DFT results

revPBE run on monoclinic Ta₅MoC₆ (space group C2/m), sheared by +3.6% between the [010] and [001] axes finished: calculated energy band gap = 0.00 eV
DFT-PBE run on germanium monosulfide (GeS), sheet (remark: doubtful: it relaxed to a cell whose proportions differ from the given one's by over 8%) finished: mean 2D Young's modulus = 18.07 N/m
PBE0@PBE run on wurtzite aluminum phosphide, under 1.5 GPa finished: calculated direct gap E_g,dir = 3.947 eV [experiment: AlP (F-43m) at ambient pressure: smallest direct gap 3.6 eV (298 K, at zone centre)]
HSE06@PBE run on Mo₃S₅Te, sheet finished: calculated energy band gap = 2.09 eV
DFT-PBE run on monoclinic NaFeSn₂O₆ (space group C2/c), ferromagnetic (001) planes stacked antiferromagnetically (remark: doubtful: it includes the strain energy of another functional's geometry) finished: ΔE relative to the FM-initialized calculation = -61.18 meV per Fe atom
PBE+D3(BJ) run on triclinic ordered Hf₀.₅Zr₀.₅Cl₄ (space group P-1), (100) in-plane biaxial strain of -3.6%, no out-of-plane cell relaxation finished: calculated direct gap E_g,dir = 3.480 eV
DFT-PBE run on trigonal Ti₂CrN₃ (space group P-3m1), uniaxial strain ε = +3% along [0001] finished: ⟨ε_⊥⟩ = -0.673 %
GLLB-SC run on trigonal Ti₂Si₃C₅ (space group P3m1), under 8 GPa finished: calculated direct gap E_g,dir = 2.278 eV
DFT-PBE run on tetragonal YTaN₂F₂ (space group P-4m2) (remark: without LO-TO splitting) finished: highest-frequency Γ mode without LO–TO splitting = 585 cm-1
DFT (LDA) run on NiGe (space group P213) (remark: doubtful: it includes the strain energy of another functional's geometry) finished: heat of formation = -0.09 eV atom⁻¹
revPBE run on tetragonal Cu₂MnSiTe₄ (space group I-42m), under 4 GPa finished: calculated energy band gap = 0.00 eV
DFT-PBE run on trigonal Pb₂MgSeTe₂ (space group P-3m1) finished: reciprocal of the direction-averaged inverse hole effective mass = 0.184 m₀, shear modulus (VRH average) = 23.05 GPa, polycrystalline Young's modulus (Hill) = 58.81 GPa, elastic constant C11 = 71.52 GPa, elastic constant C12 = 27.34 GPa
DFT-PBE run on TiPtSi (space group F-43m), on the lattice of TiNiSi finished: shear modulus (VRH average) = 81.44 GPa, polycrystalline Young's modulus (Hill) = 225.9 GPa, elastic constant C11 = 409.0 GPa, elastic constant C12 = 295.7 GPa, elastic constant C44 = 103.9 GPa
PBE+D3(BJ) run on trigonal ordered In₀.₂₅Ga₀.₇₅Se (space group P3m1) finished: lattice parameter a = 3.836 Å, lattice parameter c = 16.10 Å, mass density = 5.179 g/cm^3, mean nearest-neighbour distance = 2.517 Å
DFT-PBEsol run on copper (Cu) finished: electronic density of states near the Fermi level (within about 0.2 eV) = 0.298 states/eV per atom, mean carrier speed at the Fermi energy = 10.93 10⁵ m/s, shear modulus (VRH average) = 58.21 GPa, polycrystalline Young's modulus (Hill) = 156.2 GPa, elastic constant C11 = 203.8 GPa, elastic constant C12 = 144.4 GPa [experiment: shear modulus 48.3 GPa (293 K, 99.9% purity), Young's modulus 125 GPa (fcc, 298 K), C11 168.4 GPa (cubic, single crystal, 298 K), C12 121.4 GPa (single crystal, 300 K)]
PBE0@PBE run on rhombohedral lithium hexafluoroarsenate (LiAsF₆) (space group R-3), -1.6% equibiaxial strain in (0001) finished: calculated direct gap E_g,dir = 9.071 eV